| crystal | space group | theory | formation energy [eV/atom] | observed |
|---|---|---|---|---|
| potassium tetrathiophosphate (K3PS4) | Pnma, orthorhombic | r2SCAN | -1.19 | - |
| Ti5NbC3 | C2/m, monoclinic | r2SCAN | -0.71 | - |
| Bi2CuO4 | P4/ncc | r2SCAN | -1.16 | - |
| CeIrGeO | P4/nmm, tetragonal | r2SCAN | -1.97 | - |
| magnesium iodate (Mg(IO3)2) | P2_1, monoclinic | HSE06 | -0.84 | - |
| La3Ni3Zn | Cmcm, orthorhombic | PBEsol | -0.32 | - |
| Tb2Sc3Si4 | P21/c | r2SCAN | -0.90 | - |
| Cs2SnS3 | C2/m, monoclinic | r2SCAN+rVV10 | -1.16 | - |
| CdZn4Te4S | Imm2 | r2SCAN | -0.62 | - |
| B2 YIr | - | r2SCAN | -0.86 | formation enthalpy -132 kJ/mol, or -0.683 eV/atom (powder, direct synthesis calorimetry at 1473 K) |
| La8YCu7O24 | Pm-3m | r2SCANh | -2.36 | - |
| Sc11RhW12O48 | P2/m | r2SCAN+U | -2.81 | - |
| Ti5Sn3 | P6_3/mcm, hexagonal | r2SCAN+rVV10 | -0.42 | - |
| La3AgSiS7 | P6_3, hexagonal | r2SCAN | -1.87 | - |
| SrCa7Zn24O32 | P1, triclinic | B3LYP | -1.97 | - |
| Fe3Pd13 | Amm2, orthorhombic | r2SCAN | -0.13 | - |